Simulation summary

According to PBE+D3, the strontium cadmium silicide SrCd2Si2 (P-3m1) (on the lattice of SrAl2Si2) has an electronic density of states near the Fermi level (within about 0.2 eV) of 0.574 states/eV per atom.

At the PBE+D2 level, CdCl2-type magnesium chloride (-1.2% biaxial strain in the (0001) plane) (remark: without LO-TO splitting) shows a highest optical phonon frequency at Γ of 352 cm⁻¹.

According to DFT (r2SCAN), the ruthenium lead silicide Ru4Pb3Si (R3) has a volume per atom of 17.7 A^3/atom.

According to MACE-MPA-0 (machine-learned potential), intermetallic AgAu2Sn (Pmm2) has a volume per atom of 19.6 A^3/atom.

According to hybrid DFT (HSE06), GeSc2Se2Te2 (I-4m2) has a computed minimum direct energy gap of 1.120 eV.

At the optB88-vdW level, hexagonal boron nitride shows a computed minimum direct energy gap of 3.631 eV. Experiment gives BN (hexagonal (layered), P63/mmc) a smallest direct gap of 6.42 eV (film, 300 K, photocurrent excitation spectroscopy).

At the PET-MAD-S 1.6 (machine-learned potential) level, Hg2PH (R3m) (remark: without LO-TO splitting) shows a highest optical phonon frequency at Γ of 1183 cm⁻¹.

At the HSE03 level, the silver chromium hafnium sulfide AgCrHfS4 (P2/m) (+0.8% uniaxial strain along [100]) shows a net magnetic moment μ of 0.43 μB per atom.

According to DFT-PBE, YTaO4 (P-4m2) (at 12 GPa) has a volume per atom of 10.9 A^3/atom. As measured, YTaO4 (P2/c) at ambient pressure has a volume of 12.21 Å³/atom (diffraction).

At the MACE-MPA-0 (machine-learned potential) level, a free-standing 2D crystal of cupric oxide (+2.4% uniaxial strain in its plane, at right angles to a shortest lattice vector) (remark: doubtful) shows a ΔE vs. the undeformed cell of 4.782 meV atom⁻¹ and a uniaxial stress (tension positive) of 1.646 N/m.

At the HSE06@PBE level, CdSnO2 (P4mm) shows a computed minimum direct energy gap of 1.627 eV.

According to DFT-PBEsol, intermetallic CoAgCu (Imm2) has a volume per atom of 12.9 A^3/atom.